Simulation summary

| formula | space group | case | functional | remark | result | experimental value |
|---|---|---|---|---|---|---|
| TiZrO4 | C2/m | +1.5% uniaxial strain along [001] | r²SCAN | - | average volume per atom 13.4 A^3/atom | - |
| Ga2CuPd4Mn | P4/mmm | at 6 GPa | LDA | - | mean density of states in a window of roughly ±0.4 eV centred on EF 0.413 states/eV per atom; maximum spin magnetic moment on a single atom 3.429 Bohr magnetons | - |
| Zn4MgSTe4 | I-4m2 | - | SevenNet-l3i5 (machine-learned potential) | - | wavenumber of the lowest-lying optical phonon at the Brillouin zone centre (negative if imaginary) 39.79 cm⁻¹ | - |
| AlRu4Ti5 | P4/mmm | - | PBEsol | - | incompressibility 198 GPa | - |
| Pb2V3HfC2 | P3m1 | - | PBEsol | - | average volume per atom 14.9 A^3/atom | - |
| MnMgSi | P4/nmm | -1.2% uniaxial strain parallel to [001] | PBEsol | - | average volume per atom 15.0 A^3/atom | - |
| CoO | F-43m | UUDD spin arrangement | LDA | - | calculated bandgap 0.00 eV | - |
| Ag3Pt4Cr | I4/mmm | - | PBEsol | - | average volume per atom 15.2 A^3/atom | - |
| Hg3ZnS2Te2 | P3m1 | - | LDA | - | average volume per atom 27.2 A^3/atom | - |
| AlAu2Zr | P6_3/mmc | (0001) plane strained biaxially by -1.6% | EAM (force field) | - | average volume per atom 19.9 A^3/atom | - |
| Fe2PdPtTe8 | C2/m | - | PBEsol | - | mean density of states in a window of roughly ±0.4 eV centred on EF 0.706 states/eV per atom; near-EF spin polarization -32.63 %; maximum spin magnetic moment on a single atom 0.739 Bohr magnetons | - |
| Au2Cs4AsSb | Amm2 | - | r²SCAN | - | cell length a 7.046 Å; unit-cell edge length b 11.46 Å; unit-cell edge length c 7.893 Å; crystal density 5.848 g/cc; mean nearest-neighbour (NN) spacing 3.119 Å | - |
| CrRb2Cl2Br2 | I4/mmm | ↑↓↑↓ spin stacking of (110) planes | r²SCAN | - | maximum spin magnetic moment on a single atom 3.513 Bohr magnetons | - |
| Fe2Si8As3P5 | P1 | P1 ordered phase, 53% dissimilar pairs | MS0 | doubtful: it includes the strain energy of another functional's geometry | E_form -0.19 eV atom⁻¹ | - |
| FeNaO6I | P312 | at 5 GPa | r²SCAN | - | maximum spin magnetic moment on a single atom 1.796 Bohr magnetons; median optical transition energy 4.809 eV | - |
| C24H12Cl4N4O2S8 | P-1 | at 0.5 GPa | HSE06+D3(BJ) | - | average volume per atom 12.2 A^3/atom | C24H12Cl4N4O2S8 (P-1) at ambient pressure: volume 13.26 Å³/atom (293 K, diffraction) |